Computed values

Mo<sub>4</sub>Sm<sub>2</sub>RaO<sub>16</sub> [C2/c] / hybrid DFT (HSE06) (remark: 4f moments left out) / net moment: 0.00 μB per atom
pyrite-type PtP<sub>2</sub> [Pa-3] / hybrid DFT (HSE06) / calculated least direct gap: 2.12 eV / calculated band gap with spin-orbit coupling: 1.68 eV
rhombohedral BiAlO3 [R3c] / r2SCAN for the defects, against the other code's G0W0 band edges / p-type doping limit above G0W0's valence-band top: 1.26 eV / n-type doping limit below G0W0's conduction-band bottom: 1.20 eV
Sc<sub>3</sub>Te<sub>4</sub> [R3m] / r2SCAN+rVV10 / energy of formation: -1.37 eV per atom
InCaI<sub>3</sub> [Cmcm] / G₀W₀@r2SCAN (with r2SCAN's spin-orbit coupling added) / calculated least direct gap by G0W0 with spin-orbit coupling: 4.55 eV / calculated excess of the least direct gap over the band gap by G0W0 with spin-orbit coupling: 0.15 eV
Pt<sub>3</sub>Bi<sub>3</sub>O<sub>11</sub> [Pn-3] / DFT (r2SCAN) / bulk modulus: 161 GPa
B1 CaPo / r2SCAN+rVV10 / energy of formation: -1.63 eV per atom
YGaO3 [R-3] / DFT (r2SCAN) / net moment: 0.00 μB per atom
Ga8Al8As8P7N [P1] / r2SCANh / calculated band gap: 1.58 eV
Sc<sub>4</sub>Sr<sub>3</sub>O<sub>9</sub> [R3] / r2SCAN+U ΔSCF, scaled to measurement / estimated energy of Ce³⁺'s lowest 4f-5d absorption: 2.44 eV
Zn<sub>8</sub>Ni<sub>4</sub>La [I4/mmm] / DFT (r2SCAN) / volume: 14.2 Å³ per atom
PdNb<sub>2</sub>Te<sub>6</sub>(001) surface [C2/m] / r2SCAN+rVV10 / surface energy: 0.26 J/m²
Sn<sub>4</sub>TiO<sub>10</sub> [P-1] / DD-r2SCANH with spin-orbit coupling / excess of the least direct gap over the band gap by DD-r2SCANH: 0.00 eV
GeNb<sub>2</sub>O<sub>6</sub> [C2/c], substitutional silver on the germanium site / the study of a defect (r2SCAN, against HSE06's band edges) / defect's formation energy in mid-gap, under the growth that favours it: 1.44 eV
InPt<sub>7</sub>Si<sub>2</sub> [I4/mmm] / DFT (r2SCAN) / volume: 15.7 Å³ per atom
Ni<sub>6</sub>FeTi [P4/mmm] / DFT (r2SCAN) / energy of formation: -0.26 eV per atom
CuCdAlS3 [Cm] / the study of doping limits (r2SCAN, against HSE06's band edges) / n-type doping limit below the conduction-band bottom: 0.53 eV / p-type doping limit above the valence-band top: -0.06 eV / higher doping limit: 0.53 eV
CuCsSe<sub>4</sub> [P2<sub>1</sub>2<sub>1</sub>2<sub>1</sub>] / DFT (r2SCAN) / density: 4.69 g/cm³ / energy above competing phases: -6 meV/atom / cohesive energy: 2.97 eV/atom
Ti<sub>3</sub>C<sub>2</sub>P(10-10) surface [P6<sub>3</sub>/mmc] / DFT (r2SCAN) / adsorption energy of whole H2 in r2SCAN: -0.15 eV
PtPdMo<sub>3</sub>N(100) surface [P2<sub>1</sub>3] / DFT (r2SCAN) / work function: 4.35 eV
Eu3InO [Pm-3m], (210) surface / r2SCAN+rVV10 / surface energy: 0.98 J/m²
GaRuV<sub>6</sub> [Pm-3] / DFT (r2SCAN) / net moment: 0.00 μB per atom
Ce<sub>3</sub>LiS<sub>6</sub> [Cmc2<sub>1</sub>] / r2SCAN+rVV10 / volume: 23.5 Å³ per atom
IrCaGe<sub>2</sub>(103) surface [Immm] / DFT (r2SCAN) / work function: 3.69 eV
Ge<sub>3</sub>Te<sub>4</sub> [R-3m] / optB88-vdW / density: 6.10 g/cm³ / energy above competing phases: 40 meV/atom / states at Fermi level: 0.68 per eV per atom
α-GaLiO<sub>2</sub> [R-3m] / hybrid DFT (HSE06) / calculated band gap: 5.95 eV [experiment: GaLiO2 (Pna21): band gap = 5.6 eV (powder, optical band gap)]
Sc<sub>4</sub>C<sub>3</sub> [I-43d], iron at an interstitial site / DFT (r2SCAN) / volume that one added Fe atom takes up: 17.4 Å³ / change of the cell's net moment with one Fe atom added: 0.00 μB
MnCo [Pm-3m] / r2SCAN+rVV10 / energy of formation: -0.13 eV per atom
Sb<sub>2</sub>Se<sub>2</sub>S(100) surface [Pnma], slab: large / the study of adsorption in HSE06+D4 (starting from r2SCAN+rVV10's structures) / adsorption energy of CO by HSE06+D4: -0.20 eV
Mg3In2Se6 [R-3m] / r2SCAN+rVV10 / calculated least direct gap: 1.19 eV
Y<sub>8</sub>B<sub>32</sub>N [Imm2], spin-restricted / DFT (r2SCAN) / density: 4.32 g/cm³ / cohesive energy: 6.34 eV/atom / states at Fermi level: 0.16 per eV per atom
IrSc<sub>3</sub>O<sub>6</sub> [R-3] / hybrid DFT (HSE06) / calculated band gap: 3.87 eV